First-principles data

Formula, Symmetry, Case, Functional, Remark, Result, lab value
ScAlN2, R-3m, -, DFT (LDA), -, calculated energy gap 0.60 eV, -
cubic BaZrO3, Pm-3m, -2.25% biaxial strain in the (001) plane, DFT-PBEsol, -, E_strain 18.36 meV per atom; avg. in-plane stress (+ = tension) -9.159 GPa, -
Pb7S2Se5, "Immm, no. 71", -, revTPSS, doubtful: it includes the strain energy of another functional's geometry, formation energy from the elements -0.55 eV/atom, -
ZrWMo2N4, P-3m1, +2.4% biaxial strain in the (0001) plane, DFT-PBE, -, mean atomic volume 11.0 A^3/atom, -
CdI2-type platinum diselenide, -, -, optB88-vdW, doubtful: it relaxed to a cell whose proportions differ from the given one's by over 8%, total density of states (TDOS) at EF 0.170 states/eV per atom; Fermi-surface average of vF 3.161 10⁵ m/s, -
GaY3N4, P-43m, -, DFT (r2SCAN), -, isotropic shear modulus μ (Hill approximation) 33.72 GPa; E_Hill 92.89 GPa; C11 151.0 GPa; C12 114.0 GPa; C44 50.42 GPa, -
CoPtNi, "P3m1, no. 156", "uniaxially strained by +1.5% along [11-20], zero transverse strain", EAM (force field), -, E_strain 2.382 meV per atom; tension-positive uniaxial stress 4.096 GPa, -
SrCaO2, "R-3m, no. 166", -1.2% axial strain in the [0001] direction, DFT-PBE, -, average lateral strain 0.282 %, -
PbCdSeTe, "P3m1, no. 156", -, PET-OMat-S (machine-learned potential), -, formation energy from the elements -0.43 eV/atom, -
zirconium orthosilicate, "F-43m, no. 216", pressure: 1.5 GPa, PET-OMat-S (machine-learned potential), -, mean atomic volume 23.4 A^3/atom, ZrSiO4 (I41/amd) at ambient pressure: volume 10.99 Å³/atom (diffraction)
B2NP, Cm, -1.5% biaxial strain in the (001) plane, DFT-PBEsol, -, mean atomic volume 8.4 A^3/atom, -
Ge2SeTe, -, "sheet, +1.5% biaxial strain in its plane", GLLB-SC, -, hole effective mass (harmonic mean over directions) 0.244 mₑ, -
NiPt3Pd2Au2, "Fmm2, no. 42", +2.25% isotropic strain within the (010) plane, DFT-PBE, -, a-axis lattice constant 5.660 angstrom; b 9.194 angstrom; c-axis lattice parameter 9.855 angstrom; ρ_calc 16.20 g/cm^3; average nearest-neighbor distance ⟨dNN⟩ 2.768 angstrom; minimum distance from Ni to its nearest neighbors 2.726 angstrom, -
V2OTeI2, P4mm, at 4 GPa, r²SCAN+rVV10, -, electronic DOS in a window of about ±0.2 eV centered on the Fermi energy 0.647 states/eV per atom, -
Sr2ZrTiO6, "Fm-3m, no. 225", -, DFT (LDA), -, "calculated direct gap Eg,dir 2.407 eV", -
H2GeMoO6, R-3, -, DFT (r2SCAN), -, hole effective mass (harmonic mean over directions) 1.027 mₑ, -